At the revTPSS level, In2AlPAs2 (P-3m1) shows a density of states within about 0.2 eV of the Fermi level of 0.471 states/eV per atom.
At the r2SCAN+D3(BJ) level, C6H10N4O (P-1) (pressurized to 1 GPa) shows a volume of 8.6 Å³ per atom. As measured, C6H10N4O (P-1) at ambient pressure has a volume of 10.34 Å³/atom (123 K, diffraction).
At the PBEsol+DMFT level, LaY2Co4Ga2 (C2/m) (+1.5% [001] uniaxial strain) shows a largest lasting moment of a d shell in the paramagnet of 0.436 μB, a largest instantaneous moment of a d shell of 1.503 μB and a mass enhancement of the quasiparticles of 1.555.
According to GGA-PBEsol, Co3RuNi4Si4 (P-1) (-1% (100) biaxial strain) has a volume of 10.7 Å³ per atom.